Simulation summary

Al$_2$Li$_2$S$_6$Si (Fdd2) was studied in DD-r2SCANH, where its excess of the smallest direct bandgap over the fundamental bandgap at the DD-r2SCANH level equals 0.21 eV. Within r2SCAN, intermetallic SrPd$_2$Al$_2$ (I4/mmm) is found to have a hyperbolic window width ΔE of 0.00 eV, a CIE 1976 a,b chroma of 16, a L* value of 89, a CIE a* of -4, a yellowness (b*) of 16 and a lowest principal plasma energy of 5.48 eV. Within PBEsol with the coupling to phonons, intermetallic CuGaAl (F$\bar{4}$3m) is found to have a linear specific heat coefficient of 2.54 mJ/(mol K²). Within r2SCAN+rVV10, from the Fermi surface, V2Mo3Si3 (Fmm2) is found to have an average unscreened plasma frequency of 2.47 eV. Within r2SCAN+rVV10, intermetallic YTi$_2$Ga$_4$ (I4/mmm) is found to have a free-carrier plasma frequency along the direction where it is highest of 3.03 eV and a plasma frequency anisotropy (ω$_p$,max − ω$_p$,min) of 0.47 eV. Within r2SCAN, ZrNbB$_4$ (zirconium niobium boride) (P6/mmm) is found to have a net magnetization of 0.00 μ_B/atom. LiBe$_2$F$_5$ (lithium beryllium fluoride) (C2) was studied in r2SCAN, where its E$_{form}$ equals -3.37 eV per atom. Within r2SCAN, MgCuAs (magnesium copper arsenide) (P4/nmm) is found to have a lowest r2SCAN phonon frequency among zone-center optical and cell-doubling modes of 48 1/cm. Within HSE06, LaNO$_2$Ti (Ima2) is found to have a computed direct gap E$_g$^dir of 2.28 eV and a mass density of 6.35 g/cm3. Within r2SCAN+rVV10, Mg$_2$Zn$_2$Nb$_2$O$_9$ (magnesium zinc niobium oxide) (P$\bar{3}$c1) (ISPIN = 1) is found to have an E$_{form}$ of -2.65 eV per atom. Within r2SCAN, Ti$_6$MoGe (titanium molybdenum germanide) (I4/mmm) is found to have a net magnetization of 0.68 μ_B/atom. alpha-AsMn (P6$_3$/mmc) was studied in PBE, where its E$_{form}$ equals -0.21 eV per atom. As measured, it has a formation enthalpy of -57.3 kJ/mol (kaneite, single crystal, 298.15 K). Within r2SCAN, intermetallic CuAl$_2$ (Pnma) (wavelength: 633, thickness: 10) is found to have an average C$_{abs}$/V of a small sphere in water (λ = 700–1350 nm) of 2.4 μm² per μm³ and a mean imaginary relative permittivity ε″ due to interband transitions in the 800–2500 nm range of 47.5. L12 FePd$_3$ was studied in r2SCAN, where its rms electron velocity at the Fermi level equals 6.22 10⁵ m/s and its ω_p²(majority spin) − ω_p²(minority spin) equals 20.7 eV². Li$_4$WO$_5$ (lithium tungsten oxide) (I4) was studied in HSE06, where its computed energy band gap equals 4.82 eV. Experiment gives Li4WO5 (P-1) a band gap of 4.12 eV (powder, UV-Vis diffuse reflectance). Within derived from perturbation theory for the dielectric response (r2SCAN), TlIn$_5$S$_6$ (thallium indium sulfide) (P2$_1$/m) is found to have a highest principal index of refraction of 2.82 and a ⟨Z*⟩(In) of 2.80 e. SrSmNiO$_4$ (strontium samarium nickel oxide) (I4mm) was studied in r2SCAN (remark: 4f moments left out; the magnetic order is undecided), where its net magnetization equals 0.14 μ_B/atom. CsInSe2 (I-42d) was studied in r2SCAN+rVV10, where its net magnetization equals 0.00 μ_B/atom. Within r2SCAN, ThMn3Al2 (Cmmm) is found to have an E$_{form}$ of -0.29 eV per atom. HfTaNiP (hafnium tantalum nickel phosphide) (P2$_1$/m) was studied in r2SCAN, where its net magnetization equals 0.00 μ_B/atom. Within HSE06+D3, HgIBr (Cmc21) is found to have a computed energy band gap of 3.03 eV. Measurements on HgIBr (alloy, Cmc21) find a band gap of 2.7 eV (approximate absorption edge from UV-vis diffuse reflectance). Within HSE06, Sr8Bi4Ta3SbO24 (P-1) is found to have a computed energy band gap of 3.25 eV. Within r2SCAN+rVV10, CdCl$_2$F$_4$Hg$_2$ (P$\bar{3}$m1) is found to have an E$_{form}$ of -1.67 eV per atom. ScZrRh$_5$P$_2$ (scandium zirconium rhodium phosphide) (P4/mmm) (wavelength: 450, thickness: 10) was studied in PBEsol, where its CIE 1976 a,b chroma equals 1, its solar absorptivity of a planar surface equals 41 %, its visible light transmittance of a film 10 nm thick equals 17 %, its hyperbolic window width ΔE equals 0.00 eV and its reflectance contrast between polarisations at 450 nm equals 1 points. Within r2SCAN, CsZnBr$_3$ (cesium zinc bromide) (R3m) is found to have an E$_{form}$ of -1.44 eV per atom. CaY$_2$Te$_4$ (calcium yttrium telluride) (P2/m) was studied in r2SCAN+rVV10, where its E$_{form}$ equals -1.74 eV per atom. Within r2SCAN+rVV10, Zr2PTe2 (P-3m1) is found to have an E$_{form}$ of -1.28 eV per atom. Within r2SCAN, intermetallic La$_2$NiCuSn$_2$ (P$\bar{6}$m2) is found to have an E$_{form}$ of -0.63 eV per atom. Within a learned potential, quasi-harmonic to first order, on a structure that the potential relaxed and DFT didn't, filled skutterudite Os$_4$Sb$_{12}$Sr is found to have a MLIP-predicted CLTE at T = 300 K, averaged over the three axes of 7.7 ppm/K, a mean linear thermal expansion coefficient from 300 to 1000 K predicted by a machine-learning potential of 8.0 ppm/K, a mean Grüneisen constant at 300 K using a machine-learned force field of 1.51, a thermal pressure coefficient at 300 K from a machine-learning potential of 2.52 MPa/K, a lattice thermal expansion coefficient (1/a)(da/dT) at 300 K with an ML potential of 7.7 ppm/K and a MLIP-predicted axial thermal expansion coefficient α$_b$ at 300 K of 7.7 ppm/K. TiNbB$_2$ (titanium niobium boride) (Amm2) was studied in r2SCAN, where its mass density equals 6.13 g/cm3, its E$_{hull}$ (compound itself excluded from the hull) equals -1 meV atom⁻¹, its atomisation energy per atom equals 6.75 eV per atom and its D(E$_F$) equals 0.40 per eV per atom. Within r2SCAN, Cs2SrHfO4 (C2221) is found to have an atomic volume of 24.7 Å^3/atom. F$_2$O$_3$P$_6$Si$_2$ (P2) was studied in r2SCAN+rVV10 with independent particles and HSE06's gap, at long wavelengths, where its Δn(ω→0) in the IPA equals 0.775 and its independent-particle refractive index in the long-wavelength limit equals 2.37.